Calculated properties

Bi₂FeAlO₆ in R3, -1% biaxial strain in the (0001) plane by GGA-PBEsol (remark: not the ground state) => cell length a 5.433 Å, lattice parameter c 13.69 Å, mass density 8.498 g/cm3, nearest-neighbor distance averaged over all atoms 1.995 Å, shortest Bi–X distance (X in the first shell) 2.301 Å, maximum first-shell bond length around bismuth 2.443 Å
cubic lanthanum titanium trioxide by r2SCAN meta-GGA => cell length a 3.936 Å, mass density 6.395 g/cm3, nearest-neighbor distance averaged over all atoms 2.131 Å, shortest La–X distance (X in the first shell) 2.783 Å, maximum first-shell bond length around lanthanum 2.783 Å; vs experiment: a = 3.92 Å (diffraction)
Ba₂OS in R3̄m, +1% biaxial strain in the (0001) plane by GGA-PBEsol => cell length a 4.190 Å, lattice parameter c 20.44 Å, mass density 5.172 g/cm3, nearest-neighbor distance averaged over all atoms 2.899 Å, shortest Ba–X distance (X in the first shell) 2.833 Å, maximum first-shell bond length around barium 3.096 Å
SnSiO₄ in P2₁/c, +2.4% biaxial strain in the (001) plane by r2SCAN meta-GGA => cell length a 5.395 Å, unit cell dimension b 4.646 Å, lattice parameter c 5.252 Å, mass density 5.765 g/cm3, nearest-neighbor distance averaged over all atoms 1.820 Å, shortest O–X distance (X in the first shell) 1.757 Å
WTa₃Se₄Te₄ in P3m1, +1.5% uniaxial strain along [0001] by rVV10 => cell length a 3.569 Å, lattice parameter c 27.73 Å, mass density 8.433 g/cm3, nearest-neighbor distance averaged over all atoms 2.707 Å, shortest Ta–X distance (X in the first shell) 2.627 Å, maximum first-shell bond length around tantalum 2.831 Å
AgCuPdSn in R3m, at 3 GPa by r2SCAN meta-GGA => cell length a 4.476 Å, lattice parameter c 22.03 Å, mass density 10.33 g/cm3, nearest-neighbor distance averaged over all atoms 2.647 Å, shortest Ag–X distance (X in the first shell) 2.594 Å, maximum first-shell bond length around silver 3.370 Å
LuVS₄ in I4₁/amd by r2SCAN meta-GGA => cell length a 8.792 Å, lattice parameter c 7.189 Å, mass density 4.233 g/cm3, nearest-neighbor distance averaged over all atoms 2.235 Å, shortest Lu–X distance (X in the first shell) 2.762 Å, maximum first-shell bond length around lutetium 2.832 Å
FeNiB₂ in P2₁/m by GGA-PBEsol => cell length a 3.925 Å, unit cell dimension b 3.017 Å, lattice parameter c 5.200 Å, mass density 7.349 g/cm3, nearest-neighbor distance averaged over all atoms 1.945 Å, cell angle beta (conventional cell) 91.60 °
alpha-trisilicon tetranitride in P31c, +0.8% uniaxial strain along [0001] by GGA-PBEsol => cell length a 7.759 Å, lattice parameter c 5.680 Å, mass density 3.146 g/cm3, nearest-neighbor distance averaged over all atoms 1.735 Å, shortest N–X distance (X in the first shell) 1.730 Å, maximum first-shell bond length around nitrogen 1.757 Å; vs experiment: unstrained Si3N4 (α, P31c): a = 7.748 Å (X-ray diffraction), density 3.2 g/cm³ (ceramic, hot pressed)
Ge₂Sb₂Se₂Te₃ in Cm, +1.5% biaxial strain in the (001) plane by GGA-PBE => cell length a 13.63 Å, unit cell dimension b 6.153 Å, lattice parameter c 9.324 Å, mass density 5.421 g/cm3, nearest-neighbor distance averaged over all atoms 2.720 Å, shortest Ge–X distance (X in the first shell) 2.561 Å
Cs₃BrI₂ in P4/mmm, +1% biaxial strain in the (001) plane by GGA-PBEsol => cell length a 4.466 Å, lattice parameter c 13.23 Å, mass density 4.608 g/cm3, nearest-neighbor distance averaged over all atoms 3.831 Å, shortest Br–X distance (X in the first shell) 3.772 Å, maximum first-shell bond length around bromine 3.772 Å
CoPt₂NiAl₄ in Amm2, +4.5% biaxial strain in the (001) plane by GGA-PBEsol => cell length a 4.459 Å, unit cell dimension b 5.867 Å, lattice parameter c 8.339 Å, mass density 9.374 g/cm3, nearest-neighbor distance averaged over all atoms 2.499 Å, shortest Al–X distance (X in the first shell) 2.474 Å